Formula & Space group & Case & Functional & Remark & Result & experimental value \\
\hline
TiTa2Mo & Immm & W substituting for Ta, 1 in 18 & r2SCAN+rVV10 & doubtful: it includes the strain energy of another functional's geometry & energy of substitution -0.10 eV & - \\
MgHgGa2Al2S6Se2 & P1 & - & PET-OMat-S (machine-learned potential) & - & E$_{form}$ -0.84 eV atom⁻¹ & - \\
AgBi2O3F & P21/m & - & LDA & - & calculated E$_{gap}$ 1.69 eV & - \\
intermetallic AgPtCu$_{10}$ & I4/mmm & - & r2SCAN & - & polycrystalline shear wave velocity 2.034 km s⁻¹; Debye characteristic temperature from elastic data 296.1 K & - \\
BaHfS3 & Cmcm & - & PET-OMAD-S (machine-learned potential) & without LO-TO splitting & ω$_{max}$(Γ) 322 1/cm & - \\
Sr2CaLaNi8 & R3m & - & r2SCAN & - & volume 16.1 Å^3/atom & - \\
intermetallic MgCu$_5$(100) slab & C2/m & 11.6 Å thin film & HSE06 & - & density of states N(E) averaged over approximately E$_F$ ± 0.2 eV 0.285 states/eV per atom & - \\
cobalt copper fluoride (CoCuF$_6$) & R$\bar{3}$ & Ni-on-Co substitution, substitution level 1/4 & r2SCAN+rVV10 & doubtful: the cells may differ in a second way, such as a distortion that only some of them made, so their differences needn't come from the stated change & density of states N(E) averaged over approximately E$_F$ ± 0.4 eV 0.222 states/eV per atom; DOS spin polarization near E$_F$ -69.53 % & - \\
BeZnGe$_2$As$_4$(100) slab & I$\bar{4}$2m & 8.3 Å thin film & PBEsol & - & surface energy σ 1.00 J/m² & - \\
calcium metatantalate (CaTa$_2$O$_6$) & C2/m & - & MACE-MPA-0+D3(BJ) (machine-learned potential) & - & volume 13.9 Å^3/atom & CaTa2O6 (Pnma): volume = 12.41 Å³/atom (diffraction) \\
tantalum sulfide (TaS$_4$) & C2/c & Sb-on-S substitution (site 4 of 4), Sb doping level: 3.12% & r2SCAN+rVV10 & - & calculated widest band gap in the vicinity of the Fermi level 0.305 eV; calculated electronic gap between occupied and empty levels 0.000 eV & - \\
CaY2Cu & P4/mmm & neutral Y interstitial, 32-atom cell, from the pure elements & HSE06 & doubtful: it includes the strain energy of another functional's geometry & defect formation enthalpy ΔH$_f$ 2.34 eV & - \\
intermetallic Ti$_4$CoZn$_3$ & P4/mmm & - & PBEsol & - & volume 14.3 Å^3/atom & - \\
hafnium titanium carbide (HfTi$_2$C$_2$) & R$\bar{3}$m & - & PBEsol & - & lowest zone-center optical phonon frequency (negative if imaginary) 173.5 1/cm & - \\
calcium lead telluride (Ca$_4$PbTe$_5$) & I4/mmm & - & r2SCAN & - & electron effective mass m* 0.18 m_e & - \\
barium titanate (BaTiO$_3$) & Amm2 & Ce-on-Ba substitution, substitution level 1/6 & r2SCAN & - & energy of substitution -0.73 eV & - \\
Ti2Pd2Au2InAl & P-4m2 & neutral Au-on-Ti antisite (8-fold site), 32-atom cell & r2SCAN & doubtful: the average over energy may be far from the value at the Fermi level itself, and can even change the other way & density of states N(E) averaged over approximately E$_F$ ± 0.4 eV 0.533 states/eV per atom & - \\
titanium diselenide (TiSe$_2$) & R$\bar{3}$m & 2D form, 3-layer-thick film & rVV10 & - & density of states N(E) averaged over approximately E$_F$ ± 0.2 eV 0.305 states/eV per atom & - \\
Ba9Ga4 & I4/m & (101) surface, 10.4 Å film & PBEsol & - & density of states N(E) averaged over approximately E$_F$ ± 0.2 eV 0.984 states/eV per atom & - \\
molybdenum vanadium selenide (Mo$_3$VSe$_8$) & P$\bar{6}$m2 & Ga-on-Mo substitution (site 2 of 2), substitution level 1/9 & rVV10 & - & density of states N(E) averaged over approximately E$_F$ ± 0.4 eV 0.363 states/eV per atom; DOS spin polarization near E$_F$ -10.00 %; net μ$_{spin}$ per cell 2.866 μB; highest spin moment of any atom 0.952 μB & - \\
intermetallic Pt$_2$NiGa & P4/mmm & - & mTASK & - & density of states N(E) averaged over approximately E$_F$ ± 0.4 eV 0.733 states/eV per atom & - \\
CaCdPH & P6$_3$mc & neutral P vacancy, 32-atom cell, chemical potentials of the pure elements & r2SCAN+D3(BJ)-ATM & doubtful & defect formation enthalpy ΔH$_f$ 2.89 eV & - \\
iron zirconium bromide (FeZrBr$_6$) & C2/m & Cu-on-Fe substitution, substitution level 1/4 & r2SCAN+rVV10 & doubtful: it includes the strain energy of another functional's geometry & energy of substitution 1.44 eV & - \\
ScAu2Al & Fm-3m & neutral Al-on-Sc antisite, 32-atom cell & HSE06 & - & density of states N(E) averaged over approximately E$_F$ ± 0.4 eV 0.335 states/eV per atom & - \\